Computed values

Formula & Space group & System & Theory & Remark & ρ(300 K) [micro-ohm cm] & measured \\
\hline
B$_{4}$N$_{3}$As & P3m1, No. 156 & under biaxial strain of +2.4% in the (0001) plane & DFT-r2SCAN & - & 68.7 & - \\
CaHfNi2 & P4/mmm & - & DFT-PBEsol & - & 13.0 & - \\
Heusler NbRu$_{2}$Ga & - & - & DFT-PBEsol & doubtful & 26.1 & - \\
HfTi$_{5}$C$_{3}$N$_{3}$ & P4mm, No. 99 & - & DFT-PBEsol & - & 22.1 & - \\
PtNiSi & P3m1, No. 156 & - & DFT-r2SCAN & - & 10.6 & PtNiSi (P-62m): resistivity = 273 μΩ cm (polycrystal, 300 K, four-probe) \\
Nb$_{2}$Ti$_{2}$CN$_{3}$ & Pm, No. 6 & - & DFT-r2SCAN & doubtful & 107.0 & - \\
Ti$_{4}$SnC$_{2}$Se & P$\bar{6}$m2, No. 187 & - & DFT-PBEsol & - & 24.3 & - \\
ZrNb$_{5}$N$_{6}$ & P$\bar{6}$m2, No. 187 & - & DFT-r2SCAN & - & 29.5 & - \\
ScNi$_{2}$Si & P6$_{3}$/mmc, No. 194 & - & DFT-PBEsol & - & 13.8 & - \\
VRh & Cmmm, No. 65 & - & DFT-PBEsol & - & 22.5 & - \\
W$_{2}$Mo & Cmmm, No. 65 & - & DFT-PBEsol & - & 5.8 & - \\
LaZrSi$_{3}$ & P6$_{3}$/mmc, No. 194 & - & DFT-r2SCAN & - & 24.6 & - \\
YAgCuSi$_{2}$ & I$\bar{4}$m2, No. 119 & - & DFT-PBEsol & - & 10.7 & - \\
SrYAg$_{2}$ & P4/mmm, No. 123 & - & DFT-PBEsol & - & 20.2 & - \\
PdAl & Pm$\bar{3}$m, No. 221 & using the PdCu cell parameters & DFT-r2SCAN & - & 5.6 & - \\
NbNi$_{2}$Zn & P4/mmm, No. 123 & - & DFT-r2SCAN & - & 12.5 & - \\